Calculated properties

formula; symmetry; case; theory; result; measured
tetragonal NbAs; No. 109; cell parameters taken from NbP; SevenNet-l3i5 (machine-learned potential); "stiffness matrix element C44 75.19 GPa; Poisson's ratio from the Hill-averaged bulk and shear moduli 0.369; longitudinal wave velocity of the polycrystalline aggregate 6.745 km/s; aggregate shear-wave velocity VS 3.073 km/s; elastic Debye temperature θD 408.2 K"; unstrained NbAs (Weyl semimetal phase, I41md): Debye temperature 450 K (single crystal, calorimetric, thermal relaxation calorimetry)
M-type LuTaO4; -; -; r2SCAN; min. NN distance for Ta 1.868 Å; -
SnZrSe2Te2; -; atomically thin sheet; HSE06; calculated Eg 0.0 eV; -
Zn5Se2Te3; Cm; -; MACE-MPA-0+D3(BJ) (machine-learned potential); incompressibility 55 GPa; -